First-principles data

Formula & Space group & System & experimental value & Theory & Remark & Result \\
\hline
O₅SnW & Pmc2₁ & +1% uniaxial strain along [001] & - & r²SCAN & - & conduction-band effective mass 1.48 mₑ \\
alpha-Si3N4 & P31c & +2.4% uniaxial strain along [0001] & unstrained Si3N4 (P31c): volume 10.49 Å³/atom (diffraction) & GGA-PBE & - & atomic volume 10.8 Å³ per atom \\
WMo3S2Te6 & Imm2 & - & - & DFT-LDA & - & calculated lowest direct bandgap 0.533 eV \\
CdHgZnS3 & Imm2 & - & - & SevenNet-l3i5 (machine-learned potential) & - & E_f -0.52 eV/atom \\
AlGa₂N₄Y & I-4 & -1.6% uniaxial strain along [001] & - & r²SCAN & - & conduction-band effective mass 0.26 mₑ \\
AlAs₂Ga₃P₂ & P3m1 & - & - & GGA-PBEsol & - & cell parameter a 3.918 Å; unit cell dimension c 12.90 Å; density 4.337 g/cm^3; average nearest-neighbour interatomic distance 2.392 Å \\
molybdic oxide & - & nanosheet & - & HSE06@PBE & - & calculated lowest direct bandgap 4.399 eV \\
ordered PbS₀.₅Se₀.₅ & R-3m & - & - & MACE-MPA-0 (machine-learned potential) & without LO-TO splitting & ω_max(Γ) 179 1/cm \\
Na3TaNb2O9 & P-3m1 & at 15 GPa & - & GGA-PBE & - & atomic volume 11.7 Å³ per atom \\
LiMgPt₄ & P-6 & - & - & LAK & doubtful: it includes the strain energy of another functional's geometry & E_f -0.53 eV/atom \\
m-zirconium oxide & - & +1.5% biaxial strain in the (001) plane & unstrained ZrO2 (monoclinic, P21/c): smallest direct gap 5.3 eV (electron energy loss spectroscopy) & GGA-PBE & - & calculated lowest direct bandgap 3.597 eV \\
Ag2CrO4 & Cmcm & - & Ag2CrO4 (Pnma): volume 13.99 Å³/atom (diffraction) & r²SCAN & - & atomic volume 13.8 Å³ per atom \\